First-principles data

ordered InGa$_{0.5}$Al$_{0.5}$S$_{3}$ (C2/c) by PET-OMAD-S (machine-learned potential) → mean atomic volume 22 Å3/atom
ErAu$_{2}$Sn (I4/mmm) by PET-OMat-S (machine-learned potential) → mean atomic volume 22 Å3/atom
ScNiSn (Pnma) by PBEsol → mean atomic volume 18 Å3/atom; vs experimental value: volume 18.03 Å³/atom (diffraction)
KRb2Tl3I6 (C2/m) by HSE06 → mean atomic volume 47 Å3/atom
WCs2Br6 (Fm-3m) by PBEsol → mean atomic volume 32 Å3/atom; vs experimental value: volume 34.34 Å³/atom (diffraction)
PdSnSe3 (P21/m) by optB88-vdW → mean atomic volume 24 Å3/atom
CaPtAl$_{4}$ (Cmcm) by r²SCAN → mean atomic volume 19 Å3/atom
WAlO$_{4}$ (C2/m) by SOGGA → mean atomic volume 10 Å3/atom; vs experimental value: volume 9.78 Å³/atom (diffraction)
Y$_{3}$C$_{2}$ (P$\bar{3}$m1) by PBEsol → mean atomic volume 20 Å3/atom
Zr$_{6}$CuAs$_{2}$ (P$\bar{6}$2m) by PET-OMAD-S (machine-learned potential) → mean atomic volume 19 Å3/atom
Cs2MnI6 (Fm-3m) by PBEsol → mean atomic volume 39 Å3/atom
Cu$_{2}$Co$_{2}$TiSnSe$_{8}$ (C2/m) by r²SCAN → mean atomic volume 20 Å3/atom